First-principles data

TiSiO4 (space group No. 216) (starting from the I-4 structure) was studied in SevenNet-0 (machine-learned potential), where its V/N equals 20.9 A^3/atom.
InTe-II (uniaxial [001] strain of -3%) was studied in DFT (PBE), where its DOS within ~0.2 eV of EF equals 0.498 states/eV per atom, its average electron speed at the Fermi level equals 8.926 10⁵ m/s and its uniaxial stress σ (positive in tension) equals -2.334 GPa.
Within PET-OMat-S (machine-learned potential), AuCu3-type Pd3Sc is found to have a V/N of 16.1 A^3/atom. Measurements on it find a volume of 15.63 Å³/atom (diffraction).
TiHfCa3O7 (space group No. 107) was studied in r2SCAN meta-GGA, where its ρ equals 4.886 g/cc, its average nearest-neighbor distance equals 2.071 angstrom, its unit cell dimension a equals 3.972 angstrom, its c equals 19.76 angstrom and its average first-shell bond length around the Ca site equals 2.720 angstrom.
Zr2CSn MAX phase was studied in r2SCAN meta-GGA, where its V/N equals 18.1 A^3/atom.
L10 FeNi (biaxially strained by +3% in the (100) plane) was studied in BLYP, where its minimum optical phonon frequency ω_min at the Γ point (imaginary modes negative) equals 151.8 cm^-1.
Si2GeO6 (space group No. 21) (biaxially strained by -0.8% in the (001) plane) was studied in DFT (PBEsol), where its me* equals 0.54 m_e.
SnSi7 (space group No. 156) (constrained to the GeSi7 lattice) was studied in r2SCAN+rVV10, where its DOS within ~0.2 eV of EF equals 0.082 states/eV per atom.
Within DFT (PBEsol), O3-ScNaO2 (space group No. 166) ((0001)-plane biaxial strain: +4.5%, cell clamped out of plane) is found to have a minimum optical phonon frequency ω_min at the Γ point (imaginary modes negative) of 136.8 cm^-1, an average ε∞ of 3.922, a mean long-wavelength refractive index of 1.980 and a ne − no of -0.304.
Within SevenNet-l3i5 (machine-learned potential), SnPbSTe (space group No. 25) (biaxially strained by +0.5% in the (001) plane) is found to have a strain energy of 0.277 meV atom⁻¹ and an avg. in-plane stress (+ = tension) of 0.274 GPa.
Within DFT (PBEsol), NiSi (space group No. 194) is found to have an enthalpy of formation of -0.04 eV atom⁻¹. When NiSi (Pnma) is measured, the formation enthalpy is -85.3 kJ/mol (298 K).
Within PET-OMat-S (machine-learned potential), GeSc2Te4 (space group No. 160) (remark: doubtful: it includes the strain energy of another functional's geometry) is found to have an enthalpy of formation of -0.86 eV atom⁻¹.
Within optB88-vdW, Ti3TaSi2Ge2 (space group No. 47) (uniaxial [010] strain of +3%) is found to have a DOS within ~0.2 eV of EF of 0.586 states/eV per atom.
Al3Ag (space group No. 123) (biaxially strained by -1% in the (001) plane) was studied in PET-OMAD-S (machine-learned potential), where its minimum optical phonon frequency ω_min at the Γ point (imaginary modes negative) equals 81.27 cm^-1.
Within HSE06@PBE, GeSiO4 (space group P321) is found to have a calculated E_gap of 5.56 eV.
Within DFT (PBE), HfC (space group No. 186) is found to have a minimum optical phonon frequency ω_min at the Γ point (imaginary modes negative) of 71.07 cm^-1.